Calculated properties

Calculations on Ir2Ni in P-3m1 (+1% uniaxial strain along [11-20]) with DFT-HSE06 yield a magnetization M of 0.33 Bohr magnetons per atom.

Calculations on rhombohedral BeCd2ZnTe4 in #160 with LAK (remark: doubtful: it includes the strain energy of another functional's geometry) yield an E_form of -0.47 eV/atom.

Calculations on Be2Zn2Se3S in Cm with PET-MAD-S 1.6+D3(BJ) (machine-learned potential) yield a B0 of 75 GPa.

Calculations on rhombohedral HfSn3S7Se in #160 with PET-OMat-S (machine-learned potential) yield an atomic volume of 24.7 Å³/atom.

Calculations on trigonal V2ZrS5Te in #156 with r2SCAN+rVV10 yield an atomic volume of 20.6 Å³/atom.

With DFT-HSE06, we obtain for rhombohedral Na3Ag3As2 in #166 a calculated electronic band gap of 0.81 eV.

Calculations on CsOsF6 in R-3m with DFT-r2SCAN (remark: without LO-TO splitting) yield a highest phonon wavenumber at q = 0 (without LO–TO splitting) of 677 cm⁻¹.

Calculations on trigonal TaWS2Se2 in #156 (ε_biax = +2% in the (0001) plane) with LAK yield a mean density of states in a window of roughly ±0.2 eV centred on EF of 0.420 states/eV per atom.

With DFT-r2SCAN, we obtain for Mn8N in Fm-3m (remark: without LO-TO splitting) a highest phonon wavenumber at q = 0 (without LO–TO splitting) of 439 cm⁻¹.

Calculations on monoclinic CsRbK2I4 in #10 with r2SCAN+rVV10 yield an atomic volume of 47.9 Å³/atom.

With r2SCAN+D3(BJ), we obtain for LiNaSO4 in I-4 a calculated electronic band gap of 6.40 eV.

With LAK, we obtain for cubic MgSc3C in #221 an E_form of -0.39 eV/atom.

With DFT-r2SCAN, we obtain for Ca2PtNi3 in R-3m an out-of-plane (c-axis) ρλ product of 10.08 10⁻¹⁶ Ω m².

Calculations on WHfVO6 in P312 with DFT-PBEsol (remark: not the ground state) yield a density ρ of 8.637 g/cm³, a mean NN distance of 1.972 Å, an a-axis lattice constant of 5.036 Å, a cell length c of 4.457 Å and an avg. NN distance at the V site (6 neighbors) of 2.017 Å.

With DFT (LDA), we obtain for orthorhombic iron diboride (FeB2) in #59 an atomic volume of 7.3 Å³/atom. Experimentally, FeB2 (P6/mmm) has a volume of 8.12 Å³/atom (diffraction).

With PET-OMAD-S (machine-learned potential), we obtain for La2AgSi in Fm-3m a frequency of the lowest Γ-point optical mode (negative values denote imaginary frequencies) of 83.98 cm⁻¹.